{"compound": "CaMnF₆", "space_group": "R-3m", "system": "with the lattice vectors of SrMnF₆", "method": "N12", "remark": "without LO-TO splitting", "top optical phonon [cm⁻¹]": 606}
{"compound": "Hf₅Ag", "space_group": "P4/mmm", "method": "HSE06 hybrid DFT", "remark": "without LO-TO splitting", "top optical phonon [cm⁻¹]": 145}
{"compound": "Cu₂HgBr₂I₂", "space_group": "P1", "method": "HSE06 hybrid DFT", "remark": "without LO-TO splitting", "top optical phonon [cm⁻¹]": 147}
{"compound": "rhombohedral Sb", "space_group": "R-3m", "system": "(11-20) biaxial strain, ε = -0.5%", "experiment": "unstrained Sb (R-3m): highest zone-centre phonon 155.8 cm⁻¹ (single crystal, 7 K, femtosecond pump-probe reflectivity)", "method": "DFT-LDA", "remark": "without LO-TO splitting", "top optical phonon [cm⁻¹]": 148}
{"compound": "CuPdAg₄", "space_group": "Pmmm", "method": "r2SCAN meta-GGA", "remark": "without LO-TO splitting", "top optical phonon [cm⁻¹]": 187}
{"compound": "chalcopyrite CuGaSe₂", "space_group": "I-42d", "system": "(100) biaxial strain, ε = -0.5%", "experiment": "unstrained CuGaSe2 (I-42d): highest zone-centre phonon 257 cm⁻¹ (polarised infrared reflectivity)", "method": "DFT (PBEsol)", "remark": "without LO-TO splitting", "top optical phonon [cm⁻¹]": 245}
{"compound": "MgHg₄S₄Se", "space_group": "R3m", "system": "biaxially strained by +1.6% in the (0001) plane, cell otherwise fixed", "method": "CHGNet 0.3.0 (machine-learned potential)", "remark": "without LO-TO splitting", "top optical phonon [cm⁻¹]": 273}
{"compound": "Al₂PAs", "space_group": "P3m1", "method": "DFT (PBEsol)", "remark": "without LO-TO splitting", "top optical phonon [cm⁻¹]": 413}
{"compound": "Pt₃Au₂", "space_group": "R-3m", "method": "r2SCAN meta-GGA", "remark": "without LO-TO splitting", "top optical phonon [cm⁻¹]": 166}
{"compound": "D022 TaAl₃", "system": "(100) biaxial strain, ε = -1%", "method": "EAM (force field)", "remark": "without LO-TO splitting", "top optical phonon [cm⁻¹]": 269}
{"compound": "SbSeCl", "space_group": "P2₁/m", "system": "with the lattice vectors of AsSeCl", "method": "HSE06+D3(BJ)", "remark": "without LO-TO splitting", "top optical phonon [cm⁻¹]": 259}
{"compound": "wurtzite MgTe", "system": "[11-20] axis strained by -3%, remaining dimensions unchanged", "method": "PET-MAD-S 1.6 (machine-learned potential)", "remark": "without LO-TO splitting", "top optical phonon [cm⁻¹]": 289}